Calculated properties

We ran r2SCAN+U on Cr1 O7 Sb1 Sr3 in I4mm and found that its maximum sphere-projected spin moment is 2.36 μB. In experiments on As1 Mn1 Rb1 (P4/nmm), the ordered moment is 4.05 μB (for Mn, at 10.6 K, by neutron diffraction). We ran r2SCAN+rVV10 on As1 Mn1 Rb1 in P4/nmm and found that its maximum sphere-projected spin moment is 4.09 μB. When MnAl2O4 (Fd-3m) is measured, the ordered moment is 3.7 μB (spinel, for Mn, neutron diffraction). When MnAl2O4 spinel is calculated with r2SCAN+U, the maximum sphere-projected spin moment is 4.01 μB. When Cl6 Y1 Yb1 in C2 is calculated with r2SCAN+rVV10, the maximum sphere-projected spin moment is 0.87 μB. We ran DFT (r2SCAN) on SrCoNiSi2 in I-4m2 and found that its maximum sphere-projected spin moment is 0.99 μB. When Br6 Cs1 Np1 in R-3m is calculated with r2SCAN+U, the maximum sphere-projected spin moment is 2.50 μB. When Cu1 Ge1 Yb1 in P63/mmc is calculated with DFT (r2SCAN), the maximum sphere-projected spin moment is 0.37 μB and the energy of the most stable non-altermagnetic spin configuration with respect to the most stable altermagnetic one is -0.5 meV per magnetic atom. We ran r2SCAN+rVV10 on MnMoSe4 in Cm and found that its maximum sphere-projected spin moment is 2.92 μB. We ran r2SCAN+rVV10 on K2La2US6 in C2/m and found that its maximum sphere-projected spin moment is 1.90 μB. We ran DFT (r2SCAN) on As2 Co1 Ti6 in P-62m and found that its maximum sphere-projected spin moment is 0.38 μB. We ran DFT (r2SCAN) on half-Heusler UPtSn and found that its maximum sphere-projected spin moment is 2.02 μB. We ran DFT (r2SCAN) on La6 N1 Sn2 in Fm-3m and found that its maximum sphere-projected spin moment is 0.07 μB.